DFT results

Formula & Space group & System & Method & Remark & net magnetic moment μ [Bohr magnetons per atom] & expt. \\
\hline
rhombohedral CrCl$_3$ & R$\bar{3}$ & - & LDA & - & 0.00 & saturation moment per atom = 0.75 μB (rhombohedral low-temperature phase, in a saturating field, 2 K, magnetization) \\
trigonal SnVTi$_2$Se$_8$ & P$\bar{3}$m1 & biaxially strained by -3.6% in the (0001) plane & PBE & - & 0.08 & - \\
bcc Ni & - & P = 4.5 GPa & WC & - & 0.49 & Ni (bcc, Im-3m): saturation moment per atom = 0.52 μB (film, grown on GaAs(100), thickness up to 3.5 nm) \\
Hf2ZrVO8 & Cmmm & - & HSEsol & - & 0.08 & - \\
rhombohedral MnAs$_2$FeO$_6$ & R3 & lattice parameters set to MnSb$_2$FeO$_6$ values & PBE & - & 0.10 & - \\
rhombohedral ZnMnC$_2$O$_6$ & R$\bar{3}$ & - & MS2 & - & 0.50 & - \\
CsCl-type CoBe & - & - & PBEsol & - & 0.19 & - \\
Ca2LaRuO6 & R-3 & on the lattice of Ba2LaRuO6 & r²SCAN & - & 0.30 & - \\
CaMnBi2 & P4/nmm & +3% shear strain between [110] and [001] & PW91 & not the ground state & 1.04 & - \\
CoNi2Pd2 & R3m & on the lattice of CoNi2Cu2 & PBEsol & - & 0.71 & - \\
Pb2HfRuO6 & P4mm & at 10 GPa & PBE & - & 0.14 & - \\
monoclinic FeBiZn$_3$O$_6$ & Cm & - & PBE+U & - & 0.00 & - \\